formula & symmetry & case & observed & functional & remark & volume [Å³ per atom] \\
\hline
Cs₂NaYCl₆ & #225 & - & volume 30.97 Å³/atom (diffraction) & GGA-PBEsol & - & 30.1 \\
Cs2SnCdCl6 & P4/mmm & - & - & GGA-PBEsol & - & 30.9 \\
LaSbRu₂O₆ & #146 & - & - & GGA-PBE & - & 12.4 \\
KNaTiO3 & C2/c & +3% uniaxial strain along [010] & - & GGA-PBEsol & - & 14.5 \\
AlGa₃B₄N₄Sb₄ & #187 & - & - & PBE+D3(BJ) & - & 17.0 \\
CuAu-ordered Ga₂AsSb & - & - & - & LDA & - & 24.9 \\
In3GaAl2N6 & P3m1 & +1.6% uniaxial strain along [11-20] & - & PET-OMat-S (machine-learned potential) & - & 13.6 \\
Ta & Fm-3m & - & Ta (P-421m): volume 18.41 Å³/atom (diffraction) & GGA-PBE & - & 18.9 \\
Tl₂In₂IClBr₂ & #99 & - & - & GGA-PBE & - & 35.3 \\
iron pyrite (FeS₂) & - & - & volume 13.25 Å³/atom (295 K, diffraction) & GGA-PBE & - & 13.2 \\
zinc-blende GaSb & F-43m & +2% biaxial strain in the (001) plane & - & RPBE+D3 & - & 30.2 \\
galena (PbS) & #225 & +0.75% (001) biaxial strain & unstrained PbS (Fm-3m): volume 25.98 Å³/atom (200 K, diffraction) & PET-OMat-S (machine-learned potential) & - & 27.4 \\
In₅GaN₆ & #156 & -3% (0001) biaxial strain & - & GGA-PBEsol & - & 14.2 \\
NbMoS₃Se & #156 & - & - & GFN1-xTB (tight binding) & - & 17.3 \\
As₄SeS & #164 & - & - & r2SCAN+D3(BJ) & - & 21.6 \\
AgHgIn₆ & #187 & -0.5% (0001) biaxial strain & - & PET-MAD-S 1.6 (machine-learned potential) & doubtful: it relaxed to a cell whose proportions differ from the given one's by over 8% & 24.4 \\
wurtzite InSb & - & - & InSb (F-43m): volume 33.85 Å³/atom (diffraction) & GGA-PBE & - & 36.2 \\
NiAg & P-6m2 & - & - & EAM (force field) & - & 14.5 \\
Zr₂O₃S & #25 & +2% (001) biaxial strain & - & PET-OMat-S (machine-learned potential) & - & 17.2 \\
W2Se3Te & Imm2 & -2.4% biaxial strain in the (010) plane & - & PET-OMat-S+D3(BJ) (machine-learned potential) & - & 20.5 \\
LiCuCl₂ & #123 & - & - & GGA-PBEsol & - & 15.9 \\
Ga₅AlAs₆ & #146 & +1.2% (0001) biaxial strain & - & PET-MAD-S 1.6 (machine-learned potential) & - & 23.3 \\
AlBCTe & #156 & - & - & LDA & - & 14.4 \\
Al6N3AsP2 & P31m & - & - & LDA & - & 15.0 \\
Cs2Nb2I3Br3 & Amm2 & - & - & LDA & - & 32.3 \\
Li₂ZnSnS₄ & #121 & -0.75% strain applied along the [100] axis & - & LDA & - & 20.1 \\
3R-MoS₂ & #160 & -1.5% (0001) biaxial strain & unstrained MoS2 (R3m): volume 17.73 Å³/atom (diffraction) & GFN1-xTB (tight binding) & doubtful: it relaxed to a cell whose proportions differ from the given one's by over 8% & 17.4 \\
fluorite-type Al₂Cu & #225 & under 10 GPa pressure & Al2Cu (I4/mcm) at ambient pressure: volume 14.96 Å³/atom (diffraction) & r²SCAN & - & 14.5 \\
LuOs3B2 & P6/mmm & - & volume 13.16 Å³/atom (diffraction) & r²SCAN & - & 13.1 \\
HfNi₂Si₂ & #139 & - & - & PET-OMat-S (machine-learned potential) & - & 13.5 \\
Pb₂TiRuO₆ & #25 & - & - & GGA-PBE & - & 12.7 \\
Al₂PAs & #31 & +1.6% (001) biaxial strain & - & GFN1-xTB (tight binding) & - & 21.9 \\